Within DFT (r2SCAN), RbNa2AgO2 [No. 139] is found to have a volume of 18 Å³ per atom.
Within DFT (r2SCAN), RuCu8 [No. 139] is found to have a volume of 12 Å³ per atom.
Within DFT (r2SCAN), LaAu6Si2 [No. 123] ((001) biaxial strain, ε = +1.6%) is found to have a volume of 19 Å³ per atom.
RhCu7 [No. 187] was studied in PET-OMat-S (machine-learned potential), where its volume equals 13 Å³ per atom.
Within DFT (r2SCAN), ordered PbMg3Se3.5S0.5 [No. 8] is found to have a volume of 23 Å³ per atom.
ordered GaTe0.5Se0.5 [No. 164] (external pressure of 2 GPa) was studied in rev-vdW-DF2, where its volume equals 26 Å³ per atom.
C18H12N2S2 [P-1] was studied in r2SCAN+D3(BJ), where its volume equals 10 Å³ per atom.
Within MACE-MPA-0 (machine-learned potential), Mo2Co3Si4 [No. 44] ((001) biaxial strain, ε = +2.4%) is found to have a volume of 14 Å³ per atom.
Within DFT-PBEsol, Pb3SnHgTe5 [No. 160] is found to have a volume of 32 Å³ per atom.
Pb2CdSnS4 [No. 99] ((001) biaxial strain, ε = +1.5%) was studied in DFT (r2SCAN), where its volume equals 25 Å³ per atom.
Fe2Si [No. 164] ((0001) biaxial strain, ε = +0.5%) was studied in DFT (LDA), where its volume equals 10 Å³ per atom.
Fe5Pt6Pd [No. 65] was studied in PET-OMat-S (machine-learned potential), where its volume equals 14 Å³ per atom.
ordered Ga0.25Al0.75As [No. 160] ((0001) biaxial strain, ε = -3%) was studied in GFN1-xTB (tight binding), where its volume equals 21 Å³ per atom.
Within r2SCAN+D3(BJ), CaMgTi4O10 [No. 38] (uniaxial strain ε = +1% along [001]) is found to have a volume of 14 Å³ per atom.
Within PET-OMat-S (machine-learned potential), AgCuAu3Sn3 [No. 156] ((10-10) biaxial strain, ε = -1.5%) is found to have a volume of 22 Å³ per atom.
In the lab, C4H4N8O2 (P21/c) shows a volume of 10.03 Å³/atom (153 K, diffraction). Within rVV10, C4H4N8O2 [No. 14] is found to have a volume of 10 Å³ per atom.
Within MACE-MPA-0 (machine-learned potential), anti-La2O3-type Mg3N2 ((11-20) biaxial strain, ε = +3%) is found to have a volume of 12 Å³ per atom.
HfZrMoTiO8 [No. 16] (uniaxial strain ε = +0.8% along [010]) was studied in MACE-MPA-0+D3(BJ) (machine-learned potential), where its volume equals 11 Å³ per atom.
Experimentally, VO2 (P21/c) has a volume of 9.84 Å³/atom (diffraction). VO2 [No. 60] was studied in DFT (r2SCAN), where its volume equals 10 Å³ per atom.
Mo2Ag3Co3 [No. 38] (uniaxial strain ε = +3% along [010]) was studied in EAM (force field), where its volume equals 15 Å³ per atom.
Within CHGNet 0.3.0+D3(BJ) (machine-learned potential), 1T-HfS2 (uniaxial strain ε = +2% along [0001]) is found to have a volume of 22 Å³ per atom.
Within hybrid DFT (HSE06), HfPtGe [No. 62] is found to have a volume of 17 Å³ per atom.
When S (Fddd) is measured, the volume is 25.78 Å³/atom (diffraction). S [No. 139] was studied in rev-vdW-DF2, where its volume equals 22 Å³ per atom.
In the lab, unstrained NbCo2 (Fd-3m) shows a volume of 12.95 Å³/atom (diffraction). Within DFT-PBEsol, cubic Laves phase NbCo2 (uniaxial strain ε = +1.5% along [001]) is found to have a volume of 12 Å³ per atom.